We ran DFT-r2SCAN on Cu7Al16 in Fm-3m and found that its theoretical energy band gap is 0.00 eV. We ran DFT-r2SCAN on La$_{3}$BS$_{6}$ in Cmc2$_{1}$ and found that its maximum electromechanical coupling coefficient k_t² is 1.6 %, its piezoelectric charge coefficient d$_{33}$ along the direction of its maximum is 6.5 pC/N, its maximum longitudinal piezoelectric stress coefficient is 0.42 C m⁻², its highest e$_{31}$,f of a substrate-clamped film is 0.30 C m⁻², its maximum piezoelectric voltage constant g$_{33}$ is 52.9 mV m/N and its maximum energy harvesting figure of merit e$_{31}$,f²/ε is 0.7 GPa. We ran PBE+U, of the electrons alone on rhombohedral bismuth iron oxide in R3c and found that its refractive index (RI) is 2.837 and its refractive index anisotropy (Δn) is 0.184. As measured, BiFeO3 (R3c) has a size of the birefringence of 0.34 (at 550 nm, optically negative, 297 K, retardation measured on an oblique cut). As measured, BiFeO3 (R3c) has a refractive index of 2.91 (at 1550 nm, 298 K, polycrystalline film, graded-index model, spectroscopic ellipsometry). We ran DFT (LDA) on CaY$_{5}$As$_{4}$ in P$\bar{3}$m1 (compare: mixture) and found that its DFT-LDA atomic volume is 26.37 Å³ per atom and its LDA-calculated formation enthalpy ΔH$_{f}$ at 0 K is -1.256 eV/atom. When Ag$_{2}$InS$_{2}$Cl in Cmc2$_{1}$ is calculated with r2SCAN+rVV10, the theoretical minimum direct band gap is 1.10 eV. We ran DFT-r2SCAN on Li2Cd3SiSb4 in I-42m and found that its net magnetization is 0.00 μB per atom. We ran r2SCAN, from the optical spectrum on ZrNi2P2 in I4/mmm and found that its Drude plasma energy ħω_p is 3.97 eV. When TcSO$_{6}$F in P2$_{1}$/c is calculated with r2SCAN+rVV10, the average volume per atom is 13.1 Å³ per atom. We ran DFT-HSE06 on LiZrTe$_{2}$ in R$\bar{3}$m and found that its largest atomic magnetic moment is 0.10 μB and its μ_0M_s is 0.02 T. We ran phonons at Γ and the response to a field (r2SCAN) on germanium diphosphide (GeP$_{2}$) in Pbam (temperature: 300, bands: hse06, carriers: holes, doping: 19) and found that its zero-frequency dielectric constant ε(0) given to AMSET is 9.3 and its effective polar phonon energy is 35 meV. We ran r2SCAN+rVV10 on Ba$_{3}$Zr$_{2}$Te$_{3}$S$_{4}$ in I4/mmm and found that its net magnetization is 0.00 μB per atom. When Li$_{2}$RhIn in F$\bar{4}$3m is calculated with linear response in r2SCAN, the dimensionless e-ph coupling constant is 0.27. We ran DFT-PBEsol on LuZnIn$_{2}$ in P4/mmm and found that its net magnetization is 0.00 μB per atom. We ran r2SCAN+rVV10 on Li4LaAsI4 in I4/mmm (remark: or more) and found that its effective electron mass m$_{n}$* in the direction of largest mass is 50 m0 and its effective hole mass m$_{h}$* along the direction of largest mass is 50 m0. We ran DFT-HSE06 on stannous sulfide (SnS) in Cmmm and found that its theoretical energy band gap is 0.00 eV. Experiment gives SnS (orthorhombic layered, Pnma) a band gap of 1.15 eV (80 K, optical absorption). We ran DFT-r2SCAN on ScRhGe in P-62m and found that its rms group velocity of electrons at the Fermi energy is 5.58 10⁵ m/s and its plasma frequency anisotropy ω$_{p}$,max/ω$_{p}$,min is 4.29.